First-principles data

## MgC₂ (space group P4₂/mnm), Re substituting for Mg, 1 in 16
r2SCAN results
remark: doubtful: two programs disagree under PBEsol
maximum local spin moment: 0.535 Bohr magnetons

## Ca₂MnN₃(001) surface (space group P1̄), 5.8 Å film
r2SCAN results
maximum local spin moment: 0.762 Bohr magnetons

## La₂ZnVO₆(112̄0) surface (space group R3̄), 11.1 Å film
r²SCAN+D3(BJ) results
remark: doubtful: the result may have an error that comes from the set-up or the analysis
maximum local spin moment: 0.814 Bohr magnetons

## Cu₅ZnO₈ (space group F4̄3m)
HSE06 results
remark: doubtful
maximum local spin moment: 0.997 Bohr magnetons

## Eu₂H₃Br(112̄0) surface (space group P3̄m1), 4.0 Å film
HSE06 results
maximum local spin moment: 6.726 Bohr magnetons

## Nd₂O₂S (space group P3̄m1)
TASK results
maximum local spin moment: 2.871 Bohr magnetons

## CeAgGe(112̄0) surface (space group P6₃mc), 9.0 Å film
PBEsol results
maximum local spin moment: 0.860 Bohr magnetons

## alpha-NiMoO₄
Hartree-Fock results
maximum local spin moment: 1.911 Bohr magnetons
measured: ordered moment = 1.45 μB (for Ni, 1.5 K, neutron powder diffraction)

## RbCrS₂O₈ (space group P3̄), N substituting for O (4-fold site), 1 in 24
r2SCAN results
maximum local spin moment: 2.527 Bohr magnetons

## KCrSeTe (space group R3m)
LDA results
maximum local spin moment: 3.502 Bohr magnetons

## SrFeB(100) surface (space group P4/nmm), 3.7 Å film
HSE06 results
remark: doubtful
maximum local spin moment: 2.175 Bohr magnetons

## double perovskite Ca₂CrSbO₆
HSE06 results
maximum local spin moment: 2.606 Bohr magnetons
measured: ordered moment = 2.564 μB (for Cr, 2 K, neutron powder diffraction)